DFT results

With r2SCAN+rVV10, we obtain for Te5O12F6 (P-3) a theoretical least direct gap of 2.38 eV.
With DFT (r2SCAN), we obtain for GaIrSn (1 1 1) (#216) a barrier to splitting gaseous H2O in r2SCAN of 0.11 eV, a barrier to splitting adsorbed H2O in r2SCAN of 0.53 eV, a transition-state energy for splitting H2O in r2SCAN of 0.11 eV, an adsorption energy of whole H2O in r2SCAN of -0.42 eV and an energy of H2O's fragments side by side in r2SCAN of -0.60 eV.
With vdW-DF-cx, we obtain for BCdF₄I (#5) a theoretical band gap of 2.7 eV.
Calculations on monoclinic CoSb₂ with DFT (r2SCAN) yield a net magnetic moment of 0.0 μB per atom.
With r2SCAN+rVV10, we obtain for lambda-BLaO₃ (1 0 1) a surface energy of 1.0 J/m².
With VASP (PBEsol, Makov-Payne), we obtain for the Sn defect in Al₃₆Ga₁₂N₄₈ (+1% strain) a (+/−) depth of 0.0409 eV, a correlation energy U of 0.0186 eV and an optical ionisation energy of 1.19 eV.
Calculations on hexagonal Laves phase Co₃GeMn₂ (#194) with DFT (r2SCAN) yield a density of 7.77 g/cm³, a cohesive energy of 4.25 eV/atom and a states at Fermi level of 0.72 per eV per atom.
Calculations on BiCl₃ (#70) with r2SCAN+rVV10 yield a volume of 32 Å³ per atom. When BiCl3 (Pna21) is measured, the volume is 27.58 Å³/atom (diffraction).
With VASP (PBEsol, Makov-Payne), we obtain for the Ge defect in Al₁₂Ga₃₆N₄₈ (+1.35% strain) a (+/−) depth of -0.997 eV and an optical ionisation energy of 0.448 eV.
With DFT (r2SCAN), we obtain for As₄Bi₃O₁₆Y (#115) a formation energy of -1.7 eV per atom.
With a hydrogen-like model (on r2SCAN's band mass), we obtain for H in an interstitial position in perovskite CdO₃Sn a defect's deepest level, from the nearer band edge of 0.01 eV and an interstitial hydrogen's donor level below the conduction-band bottom of 0.01 eV.
Calculations on MgAl2O4 spinel (Fd-3m) with evGW0 from r2SCAN yield a least direct gap by evGW0 of 9.07 eV.
With DFT (r2SCAN), we obtain for L10 FeNi a theoretical band gap of 0.0 eV.
Calculations on Ru(0001) with a surface layer of Pt₃Ge (T = 150 °C, strain = −2%) with our DFT code (PBE) yield a lowest exchange energy with the second layer of 0.95 eV, a M-CO stretch of atop CO of 462 cm⁻¹, a C-O stretch of atop CO of 2068 cm⁻¹, a desorption temperature of 303 K and a CO coverage of 0.21 ML.
Calculations on AlGeSr (#187) with DFT-PBE yield a net magnetic moment of 0.0 μB per atom.
With hybrid DFT (HSE06), we obtain for KNaO₂Zn (#15) a theoretical least direct gap of 3.45 eV.